cubic Sn3Co3As4 (Fm-3m, no. 225)
functional: r2SCAN+rVV10
volumetric mass density: 7.43 g/cc
decomposition energy (negative if stable): 295 meV atom⁻¹
E_coh: 3.65 eV atom⁻¹
DOS at E_F: 0.41 per eV per atom

MnV4O5 (R-3m)
functional: r2SCAN+U
volumetric mass density: 5.51 g/cc
decomposition energy (negative if stable): 34 meV atom⁻¹

tetragonal MgAg2GeTe4 (I-42m, no. 121)
functional: r2SCAN+rVV10
total magnetic moment per atom: 0.00 μB per atom

Ta4Mn5CoAl2 (Amm2), (010) surface
functional: r2SCAN
surface energy per unit area: 2.39 J/m^2

cubic Ni2LuO4 (Fd-3m, no. 227)
functional: r2SCAN
total magnetic moment per atom: 0.43 μB per atom

monoclinic Ga3S7 (Cc, no. 9)
functional: r2SCAN+rVV10
formation energy: -0.59 eV atom⁻¹

tetragonal FeCuO2 (I-4m2, no. 119)
functional: r2SCAN+U
volumetric mass density: 4.43 g/cc
measured: FeCuO2 (delafossite, R-3m): density 5.41 g/cm³ (natural mineral)

orthorhombic CuCs5Ge2S8 (Immm, no. 71), (101)-oriented surface
functional: r2SCAN
surface energy per unit area: 0.19 J/m^2

monoclinic Cu2P2O7 (P2_1/m, no. 11)
functional: r2SCAN+rVV10
computed band-gap energy: 1.81 eV

orthorhombic BeB4C2N2 (Pnma, no. 62)
functional: r2SCAN
cell volume per atom: 8.1 Å3/atom

triclinic Zn4CO (P1, no. 1)
functional: r2SCAN
volumetric mass density: 6.00 g/cc
decomposition energy (negative if stable): 104 meV atom⁻¹
E_coh: 3.17 eV atom⁻¹
DOS at E_F: 0.12 per eV per atom

tetragonal Cu2NaSe2 (I4/mmm, no. 139)
functional: r2SCAN+rVV10
total magnetic moment per atom: 0.00 μB per atom

orthorhombic PbNi2Gd3 (Pnma, no. 62)
functional: r2SCAN
volumetric mass density: 9.24 g/cc
decomposition energy (negative if stable): 44 meV atom⁻¹
E_coh: 4.48 eV atom⁻¹
DOS at E_F: 0.73 per eV per atom

cubic Be2ScB12 (Fm-3m, no. 225)
functional: r2SCAN
shear modulus G: 97 GPa
modulus of elasticity: 254 GPa

tetragonal V4SiAs4 (P4/mcc, no. 124)
functional: r2SCAN+rVV10
cell volume per atom: 15.9 Å3/atom

orthorhombic FeKO2 (Pbca, no. 61)
functional: r2SCAN+U
cell volume per atom: 15.6 Å3/atom
measured: volume 15.55 Å³/atom (diffraction)

tetragonal RhB (I4_1md, no. 109)
functional: r2SCAN
volumetric mass density: 9.21 g/cc
decomposition energy (negative if stable): 131 meV atom⁻¹
E_coh: 6.12 eV atom⁻¹
DOS at E_F: 0.31 per eV per atom

Sr3VO5 (C2/m)
functional: r2SCAN+U
cell volume per atom: 14.3 Å3/atom

orthorhombic VTa2N5 (Pnma, no. 62)
functional: r2SCAN
total magnetic moment per atom: 0.00 μB per atom

triclinic KCd2MnO8H4 (P-1, no. 2)
functional: r2SCAN
formation energy: -1.29 eV atom⁻¹

hexagonal CdPo (P6_3mc, no. 186)
functional: PBEsol
total magnetic moment per atom: 0.00 μB per atom

monoclinic Pt4Si (P2_1/m, no. 11)
functional: r2SCAN
volumetric mass density: 17.05 g/cc
decomposition energy (negative if stable): 40 meV atom⁻¹
E_coh: 5.92 eV atom⁻¹
DOS at E_F: 0.61 per eV per atom

rhombohedral MgSr3As6O18I2 (R3, no. 146)
functional: HSE06
computed band-gap energy: 3.65 eV

tetragonal Nb5Se4 (I4/m, no. 87)
functional: r2SCAN+DMFT at 600 K with a fixed double counting
magnetic-ion character at the poorer band edge in DMFT, set to 0 if gapless or if a wide band determines the gap: 0.00 %